First-principles data

Calculations on zinc-blende beryllium telluride (uniaxial [001] strain of -0.75%) with TM yield a computed direct band gap of 3.675 eV. Experimentally, unstrained BeTe (F-43m) has a smallest direct gap of 4.1 eV (298 K). With LDA+SOC, we obtain for PoTeSe4 (C2) (remark: doubtful: it includes the strain energy of another functional's geometry) an E_mix (ref. TeSe2 and PoSe2, both C2) of 3.694 meV atom⁻¹. Calculations on NaScSeTe (R3m) with r²SCAN yield a mean atomic volume of 25.8 A^3/atom. With PET-OMAD-S (machine-learned potential), we obtain for Ga3In5Sb8 (R3m, no. 160) an E_f of -0.08 eV per atom. Calculations on BaIn2O4 (I41/amd) with SevenNet-l3i5 (machine-learned potential) yield a mean atomic volume of 16.9 A^3/atom. When BaIn2O4 (P21/c) is measured, the volume is 14.68 Å³/atom (diffraction). With SCAN, we obtain for CuW2 (Fmmm, no. 69) (remark: doubtful: it includes the strain energy of another functional's geometry) an E_f of 0.28 eV per atom. With r²SCAN, we obtain for GeC (R-3m) (-0.5% biaxial strain in the (0001) plane) a lowest optical-branch frequency at the BZ center (negative for an imaginary mode) of 139.9 cm^-1, an average lattice thermal conductivity at 300 K of 158.5 W/mK, a lattice thermal conductivity perpendicular to the c axis at 300 K of 168.7 W/mK, a lattice thermal conductivity parallel to c (300 K) of 138.2 W/mK and a Tr(κL)/3 at 300 K with zero isotopic mass variance of 255.0 W/mK. With PET-OMat-S (machine-learned potential), we obtain for Ge4Si3Ta (Pm, no. 6) an arithmetic mean of the Voigt and Reuss shear moduli of 21.34 GPa, a Young's modulus (Voigt–Reuss–Hill average) of 57.89 GPa, a Poisson's ratio (Voigt–Reuss–Hill average) of 0.357, an aggregate compressional wave velocity VP of 4.398 km/s, a vt (polycrystal) of 2.076 km/s and a Debye temperature from elastic constants of 243.5 K. Calculations on Te4Ti (P4/mcc, no. 124) with r²SCAN yield an E_f of -0.47 eV per atom. Calculations on SrAuZn2Sn (Imm2) with LDA yield a mean atomic volume of 21.1 A^3/atom. Calculations on wurtzite gallium(III) arsenide (P63mc, no. 186) with LDA yield a mean atomic volume of 22.2 A^3/atom. Measurements on GaAs (F-43m) find a volume of 22.59 Å³/atom (diffraction). Calculations on GeMo2Si3 (Cm, no. 8) with MACE-MPA-0 (machine-learned potential) yield a mean atomic volume of 14.0 A^3/atom. With GGA-PBEsol, we obtain for yttrium fluoroselenide (P-6m2, no. 187) a mean atomic volume of 17.7 A^3/atom. When YSeF (Pnma) is measured, the volume is 21.28 Å³/atom (diffraction). With DSH, we obtain for 21R-silicon carbide (R3m, no. 160) (+3.6% axial strain along [1-100] at fixed cross-section) a computed electronic band gap of 2.77 eV. When unstrained SiC (21R, R3m) is measured, the band gap is 2.86 eV (4.2 K, indirect, exciton gap (exciton binding energy not added)). Calculations on AgPPt5 (P4/mmm, no. 123) with HSE yield a density of states within about 0.2 eV of the Fermi energy of 0.507 states/eV per atom. Calculations on AlIn2Mg (I-4m2, no. 119) with GGA-PBEsol yield a lowest optical-branch frequency at the BZ center (negative for an imaginary mode) of 82.96 cm^-1.